We ran LDA on PbGeSe3 (space group R3m) and found that its calculated band gap is 0.00 eV.
We ran WC on In2GaAlO6 (space group P-6m2) and found that its calculated band gap is 1.78 eV.
When BePr3PSe4 (space group P-43m) is calculated with r²SCAN, the calculated band gap is 0.00 eV.
As measured, unstrained BiSb3Te6 (alloy, R-3m) has a band gap of 0.17 eV (FTIR absorption edge). We ran LDA on BiSb3Te6 (space group Cm) ((100) biaxial strain, ε = -1.2%) and found that its calculated band gap is 0.00 eV.
We ran HSE06 on a sheet of Sn2S2SeTe (remark: doubtful: the step to a band edge, which was taken from another method's bands, may not hold here) and found that its calculated band gap is 0.18 eV.
In experiments on unstrained BN (P-6m2), the optical gap is 6.04 eV (deep-UV cryogenic micro-photoluminescence of the exciton). We ran optB88-vdW on BN (space group P-6m2) (+3% biaxial strain in the (0001) plane, other dimensions held) and found that its calculated band gap is 4.04 eV.
Measurements on unstrained HfO2 (phase not stated) find a band gap of 5.6 eV. When tetragonal HfO2 ((110) biaxial strain, ε = +3%) is calculated with HSE06@PBE, the calculated band gap is 6.40 eV.
We ran revPBE on TaSiCSn (space group Pmm2) (constrained to the GeSiCSn lattice) and found that its calculated band gap is 0.00 eV.
Experimentally, Al0.25Ga0.75N (alloy, amorphous) has an optical gap of 4.1 eV (film, from transmission cutoff near 300 nm, UV-visible transmission). When Ga3AlN4 (space group Pm) (under 4 GPa pressure) is calculated with HSE06@PBE, the calculated band gap is 3.89 eV.
Experimentally, Al2CaS4 (Fddd) has an optical gap of 4.83 eV (at 13 K, by optical absorption, on a single crystal). When Al2CaS4 (space group Fd-3m) is calculated with PBE, the calculated band gap is 2.49 eV.
As measured, RbF (Fm-3m) has a band gap of 10.4 eV. When rocksalt RbF is calculated with GW (G₀W₀@PBE), the calculated band gap is 8.78 eV.
When BaCaTi2O6 (space group Amm2) is calculated with HSE06, the calculated band gap is 3.56 eV.
We ran HSE06 on Sr2ZrTiO6 (space group I4/m) and found that its calculated band gap is 4.11 eV.
When Al0.5In0.5N (alloy, wurtzite, P63mc) is measured, the optical gap is 2.56 eV (film, sputtered on sapphire, degenerate n-type 10^20-10^21 cm-3, Burstein-Moss shifted). We ran HSE06 on InAlN2 (space group Pna2_1) and found that its calculated band gap is 2.79 eV.
Experimentally, YScO3 (phase not stated) has a band gap of 5.8 eV (film, co-sputtered on Ge). When YScO3 (space group R32) is calculated with GW (G₀W₀@PBE), the calculated band gap is 6.41 eV.
As measured, LaCuOSe (P4/nmm) has a band gap of 2.82 eV (tetragonal, direct). When LaCuOSe (space group P4/nmm) is calculated with AM05, the calculated band gap is 1.67 eV.
When LaYSc2O6 (space group Pm) (under 3 GPa pressure) is calculated with SCAN, the calculated band gap is 3.75 eV.
Experimentally, SiO2 (quartz, P3121) at ambient pressure has a band gap of 9.0 eV (approximate). We ran PBE on SiO2 (space group P3221) (at 9 GPa) and found that its calculated band gap is 6.24 eV.
Experimentally, unstrained Li2WO4 (R-3) has an optical gap of 4.1 eV (direct allowed Tauc fit, UV-Vis Kubelka-Munk Tauc plot). When Li2WO4 (space group Fd-3m) ((001) biaxial strain, ε = +2.4%) is calculated with HSE06@PBE, the calculated band gap is 6.48 eV.
Measurements on ZnSnO3 (phase not stated) find a band gap of 3.5 eV (1e+20 carriers per cm³). We ran PBEsol on ZnSnO3 (space group R32) (geometry optimized from trigonal R32) and found that its calculated band gap is 1.08 eV.
When Cd6S4SeTe (space group P3m1) is calculated with r²SCAN, the calculated band gap is 0.22 eV.
We ran HSE06@PBE on PbGeC2 (space group P-4m2) (+2% uniaxial strain along [110]) and found that its calculated band gap is 1.02 eV.
We ran LDA on CuAgInSn (space group P3m1) (+3% biaxial strain in the (10-10) plane) and found that its calculated band gap is 0.00 eV.
We ran GW (G₀W₀@PBE) on GaAlAs2 (space group P3m1) and found that its calculated band gap is 1.08 eV.